orthorhombic MnFe$_{2}$ (Fmmm) by MEAM (force field) → K$_{0}$ 162 GPa
monoclinic PdNb$_{2}$S$_{3}$Se$_{3}$ (Cm), +1.6% uniaxial strain along [010] by vdW-DF2 → electronic density of states near the Fermi level (within about 0.2 eV) 0.180 states/eV per atom, E(ε) − E(0) 2.333 meV per atom, uniaxial tensile stress (negative in compression) 1.870 GPa
tetragonal germanium monoxide (GeO) (P4/nmm) by r²SCAN+SOC → orientationally averaged effective hole mass (harmonic average) 1.336 m_e
hexagonal MoCoGe (P-62m) by GGA-PBEsol → total magnetic moment per atom 0.37 μ_B/atom
orthorhombic zirconium germanate (ZrGeO$_{4}$) (Cmmm) by MS2 (remark: doubtful: it includes the strain energy of another functional's geometry) → heat of formation -2.63 eV per atom
CoCu (R-3m), at 10 GPa by EAM (force field) → enthalpy relative to the Cmmm phase -54.22 meV per atom
orthorhombic gallium (Ga) (Cmce), -1.6% uniaxial strain along [010] by GGA-PBEsol → cell volume per atom 19.3 A^3/atom; vs lab value: unstrained Ga (Cmce): volume = 19.47 Å³/atom (diffraction)
rhombohedral YCu$_{3}$Te$_{3}$ (R-3) by mBJ → calculated direct band gap 1.353 eV; vs lab value: YCu3Te3 (trigonal, P-3): band gap = 0.72 eV (thermal gap from conductivity)
CuBiSeCl2 (Cmcm) by r²SCAN+D3(BJ) → cell volume per atom 22.6 A^3/atom
tetragonal Mn$_{3}$Ru$_{3}$Sn$_{2}$ (P4mm) by PET-OMat-S (machine-learned potential) → lowest zone-center optical phonon frequency (negative if imaginary) 85.42 cm-1
trigonal WSSe (P-3m1), P-3m1 order with 0% unlike pairs by PET-OMat-S+D3(BJ) (machine-learned potential) → configurational energy (P-6m2 ordering taken as zero) 0.592 meV per atom
GeBi$_{2}$Te$_{4}$, two-dimensional crystal, +2% uniaxial strain along a shortest lattice vector by GGA-PBEsol → m$_{e}$* 0.11 m_e
orthorhombic PtNi$_{3}$Ge$_{4}$ (Pmc2$_{1}$), +4.5% uniaxial strain along [100], other dimensions held by LDA → nearest-neighbor distance averaged over all atoms 2.361 Å, min. Ge–1NN distance 2.333 Å, maximum distance from Ge to its first-shell neighbors 3.029 Å
GaAl3As3Bi (R3m) by r²SCAN → heat of formation -0.37 eV per atom
cadmium iodide (CdI$_{2}$), two-dimensional crystal by GGA-PBEsol → electron affinity (EA) 3.83 eV
theta-Al2O3 (C2/m) by GGA-PBEsol → cell volume per atom 9.5 A^3/atom; vs lab value: volume = 9.37 Å³/atom (diffraction)